First-principles data

| compound | symmetry | system | functional | volume per atom [Å3/atom] | experimental value |
|---|---|---|---|---|---|
| Sc3CoIn | P63/mmc | -0.8% axial strain in the [1-100] direction | DFT-r2SCAN | 20.9 | - |
| Sc2VAsO8 | Amm2 | - | DFT-r2SCAN | 13.0 | - |
| In2Ga3Al2P7 | R3m | - | DFT-r2SCAN | 21.8 | - |
| Nb2CoNi2Si4 | P3m1 | - | DFT-HSE06 | 14.4 | - |
| ZrScB4 | P6/mmm | - | PET-OMAD-S (machine-learned potential) | 10.0 | - |
| CuV2O6 (copper metavanadate) | P-1 | +1% axial strain in the [001] direction | MACE-MPA-0+D3(BJ) (machine-learned potential) | 12.4 | - |
| SnZrO3 | Amm2 | +0.5% biaxial strain in the (010) plane | DFT-PBEsol | 14.4 | - |
| GeHfO3 | Pm-3m | at 6 GPa | DFT-HSE06 | 13.1 | - |
| Cs2BaSrTe2F2 | P4mm | at 6 GPa | DFT-r2SCAN | 28.4 | - |
| TaCo2 | Cmcm | - | DFT-r2SCAN | 12.5 | TaCo2 (Fd-3m): volume 12.59 Å³/atom (diffraction) |
| Y4AsC2Se | P2/m | - | PET-MAD-S 1.6 (machine-learned potential) | 20.2 | - |
| ordered CoCl0.5I2.5 | Amm2 | - | rev-vdW-DF2 | 30.1 | - |
| α-lead dioxide | Pbcn | +1.6% axial strain in the [001] direction | PET-OMAD-S (machine-learned potential) | 13.9 | unstrained PbO2 (Pbcn): volume 13.49 Å³/atom (diffraction) |
| GeSi5 | P-3m1 | - | DFT (LDA) | 19.9 | - |
| Ca4Bi2O | I4/mmm | - | DFT-r2SCAN | 26.6 | - |
| BaIr2Tl5 | Immm | - | DFT-PBEsol | 25.1 | - |
| B3N2As | P3m1 | - | DFT-r2SCAN | 8.3 | - |
| Ba2Au3In4Ga | P-4m2 | - | DFT-r2SCAN | 26.4 | - |
| Hf3PbO | Cmcm | - | DFT-PBEsol | 17.8 | - |
| Ta2Sn2S7Se | P3m1 | at 0.5 GPa | r²SCAN+D3(BJ) | 21.2 | - |
| IrSn2 | Fm-3m | biaxial ε∥ = +0.75%, (110) plane | MS1 | 21.3 | unstrained IrSn2 (Fm-3m): volume 21.22 Å³/atom (diffraction) |
| MoCo3Pt4 | I4/mmm | - | PET-OMat-S (machine-learned potential) | 13.9 | - |
| AlInS2 | R3m | - | PET-OMAD-S (machine-learned potential) | 19.6 | - |
| ScGa3Al3N7 | Cm | -4.5% axial strain in the [010] direction | DFT-PBEsol | 11.1 | - |